Calculated properties

PBE+D3(BJ) predicts that a sheet of InGa3Se4 (P21/m) (2 layers) has an IP of 5.57 eV.
DFT-r2SCAN predicts that F6PdPt(11-20) surface (No. 148) (slab thickness = 13.2 Å) has a CBM depth below vacuum of 8.26 eV.
PET-OMAD-S (machine-learned potential) predicts that Ag2Li2Sc (No. 12) has a volume per atom of 16.8 Å^3/atom.
DFT-PBEsol predicts that Hf2LaNaO6 (No. 121) has a ΔEf of -3.38 eV/atom.
GLLB-SC predicts that a sheet of Hf3S5Se (No. 8) (2L) has a hole conductivity effective mass (directional harmonic mean) of 0.278 mₑ.
rev-vdW-DF2 gives a neutral missing O atom (site 2 of 2) in NiO3P (No. 12) (30 atoms/cell) (remark: not the ground state) a M_tot per cell of 10 Bohr magnetons and a maximum site-projected spin moment of 1.547 Bohr magnetons.
DFT-PBE gives Co2Si2Zr(100) surface (No. 139) (slab thickness = 3.7 Å) a vacuum work function of 4.35 eV.
In experiments on bulk As (Cmce), the band gap is 0.29 eV (quoted from a scanning tunnelling study). PBEsol+D3(BJ) gives a sheet of gray arsenic (layer number N = 1) a computed VBM–CBM gap of 1.39 eV.
DFT-r2SCAN gives substitutional Si on the As site (site 3 of 4) in AlAs6Ga4In (No. 8) (1/18 substitution) a computed largest gap near EF of 0.915 eV and a computed energy gap between occupied and unoccupied states of 0.000 eV.
r2SCAN+rVV10 gives Ag2Cl6Re (No. 148) a computed VBM–CBM gap of 1.34 eV.
DFT (LDA) predicts that a (110) film of IrRu (thickness ≈ 8 Å, indexed as {100} in the underlying cubic cell, Ag substituted for the outermost Ir) has a vacuum work function of 5.23 eV.
DFT-PBEsol predicts that a neutral missing As atom in MoAs (molybdenum monoarsenide) (No. 194) (32 atoms/cell) has an electronic density of states near the Fermi level (within about 0.4 eV) of 0.564 states/eV per atom.
MACE-MPA-0+D3(BJ) (machine-learned potential) gives As2In3P (No. 36) a volume per atom of 27.7 Å^3/atom.
DFT-PBEsol gives substitutional Ga on the Sn site in Cs2SnI6 (cesium tin(IV) iodide) (No. 225) (1/4 substitution) a computed largest gap near EF of 0.389 eV and a computed energy gap between occupied and unoccupied states of 0.000 eV.
DFT (LDA) predicts that ZrHfTi2O8 (Pm) has a computed VBM–CBM gap of 3.33 eV.
DFT-r2SCAN gives the neutral Y self-interstitial in BiO2Y2 (No. 139) (supercell size: 25 atoms, reference: pure elements) a formation energy E_f of 3.69 eV.
SevenNet-l3i5 (machine-learned potential) gives substitutional Cd on the Na site in NaFeAs (sodium iron arsenide) (No. 129) (1/8 substitution) a substitutional energy of 0.68 eV.
MACE-MPA-0+D3(BJ) (machine-learned potential) gives GeNNaO (No. 29) a lowest optical phonon frequency at Γ (imaginary shown as negative) of 112.7 cm^-1.
PBE+D3 gives a neutral missing O atom in ilmenite-type magnesium metasilicate (supercell size: 40 atoms, reference: pure elements) (remark: doubtful: it includes the strain energy of another functional's geometry) a formation energy E_f of 6.44 eV.
WC gives a neutral B vacancy (site 2 of 2) in InGaB2N4 (I-4) (32-atom cell) a M_tot per cell of 3 Bohr magnetons and a maximum site-projected spin moment of 0.515 Bohr magnetons.
DFT-r2SCAN gives Sc2TaNbN4O2 (Amm2) a volume per atom of 16.4 Å^3/atom.
DFT-PBE gives F substituting for O (next to 2 Ta and 1 W) in WTaO4 (P-421m) (1 in 16) a substitutional energy of 0.24 eV.
DFT-PBE predicts that GePb(110) surface (No. 216) (slab thickness = 11.4 Å) has an E_surf of 0.51 J m-2.
DFT-PBEsol gives Al2GeLu2Si(100) surface (No. 44) (slab thickness = 4.0 Å) a vacuum work function of 3.84 eV.
PBE0@PBE gives chalcopyrite As2BeSi (No. 122) a computed largest gap near EF of 2.257 eV and a computed energy gap between occupied and unoccupied states of 2.257 eV.
LAK gives the (001) surface of LuNbO4 (P21) (10.7 Å film) a computed lowest direct band-gap energy E_dir of 2.985 eV.
Experiment gives bulk ZrO2 (P21/c) a band gap of 5.5 eV. DFT (LDA) gives monoclinic zirconia(001) surface (No. 14) (slab thickness = 10.6 Å) a computed VBM–CBM gap of 3.78 eV.
rSCAN gives tetragonal germanium dioxide(100) surface (slab thickness = 8.9 Å) an IP of 8.96 eV.
DFT-PBE gives GeLaO8SiTa (No. 119) a volume per atom of 12.7 Å^3/atom.
DFT-PBEsol gives AgS2Sc (No. 160) an a-axis lattice constant of 3.700 Å, a cell parameter along the c axis of 20.28 Å, a density of 4.495 g/cm3, a mean NN distance of 2.480 Å and a minimum nearest-neighbour distance of 2.390 Å.
SevenNet-l3i5 (machine-learned potential) predicts that a neutral missing Au atom in AuLiS (No. 70) (supercell size: 24 atoms, reference: pure elements) has a formation energy E_f of 0.52 eV.
DFT-PBE gives the (10-10) surface of Ge3Si (P63mc) (13.9 Å film, hydrogen-capped) an IP of 4.38 eV.